Computed values

We ran PBEsol on rhombohedral Ca1 I6 K1 Na1 Sr1 (No. 146) (+2% uniaxial strain along [11-20]) and found that its theoretical minimum direct energy gap is 3.868 eV.

When AlS (Cmcm) (on the lattice of GaS) is calculated with HSE06+D3(BJ), the theoretical minimum direct energy gap is 3.144 eV and the directionally averaged hole effective mass (harmonic mean) is 0.562 m₀.

When tetragonal Sr3CaZr4O12 (strontium calcium zirconium oxide) (No. 111) is calculated with WC, the theoretical minimum direct energy gap is 3.737 eV.

When CaPtO3 (Cmcm) is calculated with HSE06, the theoretical minimum direct energy gap is 3.154 eV.

We ran rVV10 on monoclinic C6H6O4 (No. 4) and found that its theoretical minimum direct energy gap is 3.251 eV.

When CsRbAgSb (P21/m) is calculated with HSE06, the theoretical minimum direct energy gap is 1.754 eV.

When ZnSe (zinc(II) selenide) (+2.4% shear strain between [110] and [001]) is calculated with PBEsol, the theoretical minimum direct energy gap is 1.168 eV. Experiment gives unstrained ZnSe (zincblende, F-43m) a band gap of 2.82 eV (0 K).

When MoO3 (Cmcm) (+1% uniaxial strain along [100]) is calculated with GW (G₀W₀@r²SCAN), the theoretical minimum direct energy gap is 1.508 eV. Experimentally, MoO3 (orthorhombic alpha-MoO3, Pnma) has a smallest direct gap of 3.2 eV (nanostructure, diffuse reflectance spectroscopy).

We ran GLLB-SC on Mg2BeCd3S6 (P3m1) and found that its theoretical minimum direct energy gap is 3.001 eV.

When monoclinic Ge6 Se5 Te1 (No. 12) (at 1 GPa) is calculated with BEEF-vdW, the theoretical minimum direct energy gap is 0.209 eV.

We ran HSE06 on monoclinic KLiZn3O4 (potassium lithium zinc oxide) (No. 8) (+1.5% biaxial strain in the (001) plane, other dimensions held) and found that its theoretical minimum direct energy gap is 3.259 eV.

We ran DD-PBE0 on tetragonal Ge1 Li2 Se4 Sn1 (No. 121) and found that its theoretical minimum direct energy gap is 1.915 eV.

When Mg4SiGeO8 (F-43m) (-1.5% biaxial strain in the (001) plane) is calculated with r²SCAN, the theoretical minimum direct energy gap is 4.932 eV.

We ran PBE0-1/3 on In7P4As3 (R3m) and found that its theoretical minimum direct energy gap is 1.876 eV.

When trigonal Ge1 Mg1 O6 Te1 (No. 149) is calculated with evGW0@r²SCAN, the theoretical minimum direct energy gap is 6.186 eV.

We ran RS-DDH on orthorhombic N1 O3 Sr2 Ta1 (No. 71) (-1.5% biaxial strain in the (001) plane) and found that its theoretical minimum direct energy gap is 1.764 eV.

We ran B3LYP on orthorhombic B1 Ba1 Ga1 O4 (No. 62) (on the lattice of PbGaBO4) and found that its theoretical minimum direct energy gap is 5.608 eV.

We ran GW (G₀W₀@r²SCAN) on skippenite (Bi2Se2Te) and found that its theoretical minimum direct energy gap is 1.099 eV. Experimentally, Bi2Se2Te (alloy, R-3m) has a band gap of 0.25 eV (ARPES at 10-80 K).

We ran HSE06 on ZnGeS3 (R-3) and found that its theoretical minimum direct energy gap is 2.111 eV and its directionally averaged hole effective mass (harmonic mean) is 0.465 m₀.

We ran SCAN on tetragonal Sn2ZrPbO6 (tin zirconium lead oxide) (No. 99) (at 5 GPa) and found that its theoretical minimum direct energy gap is 2.670 eV.

We ran PBE0 on triclinic C11H6ClO3P (No. 2) and found that its theoretical minimum direct energy gap is 4.168 eV.

When orthorhombic Cl6 N1 O2 Sb1 (No. 65) is calculated with r²SCAN50, the theoretical minimum direct energy gap is 5.211 eV.

We ran DSH on C5H14ClN3 (P21/c) and found that its theoretical minimum direct energy gap is 8.346 eV.

When cubic MgZn3Se4 (magnesium zinc selenide) (No. 215) is calculated with GW (G₀W₀@r²SCAN), the theoretical minimum direct energy gap is 3.040 eV.

When trigonal MgZnO2 (magnesium zinc oxide) (No. 156) (+1.5% uniaxial strain along [11-20]) is calculated with HSE06, the theoretical minimum direct energy gap is 3.478 eV. When MgZnO2 (alloy, P63mc) is measured, the band gap is 4.5 eV (film).

We ran GW (G₀W₀@PBEsol) on orthorhombic RbHg2GaTe4 (rubidium mercury gallium telluride) (No. 23) (on the lattice of RbHg2InTe4) and found that its theoretical minimum direct energy gap is 2.014 eV.

We ran GW (G₀W₀@r²SCAN) on TiAs2O6F2 (P-3m1) (on the lattice of TiP2O6F2) and found that its theoretical minimum direct energy gap is 5.196 eV.

When tetragonal Au1 Ge1 In1 S4 (No. 82) is calculated with WC, the theoretical minimum direct energy gap is 0.896 eV.

We ran HSE06 on orthorhombic KNbO3 (potassium niobium oxide) (No. 38) (+1.5% shear strain between [001] and [100]) (remark: doubtful: the cells may differ in a second way, such as a distortion that only some of them made, so their differences needn't come from the stated change) and found that its theoretical minimum direct energy gap is 4.622 eV.

When tetragonal HfO2 (hafnia) (No. 137) (+1.6% uniaxial strain along [110], other dimensions held) is calculated with HSE06, the theoretical minimum direct energy gap is 6.332 eV and the σ (uniaxial, tension positive) is 8.208 GPa. Experiment gives unstrained HfO2 (phase not stated) a smallest direct gap of 5.9 eV.

We ran HSE06+D3 on hexagonal Rn (No. 194) and found that its theoretical minimum direct energy gap is 6.068 eV, its directionally averaged hole effective mass (harmonic mean) is 1.682 m₀, its G_Hill is 0.99 GPa, its isotropic Young's modulus in the Voigt–Reuss–Hill (VRH) scheme is 2.49 GPa, its elastic stiffness coefficient c11 is 3.21 GPa and its elastic stiffness coefficient c12 is 1.17 GPa.

When monoclinic Br3 C2 N1 (No. 14) (at 1.5 GPa) is calculated with HISS+SOC, the theoretical minimum direct energy gap is 5.062 eV.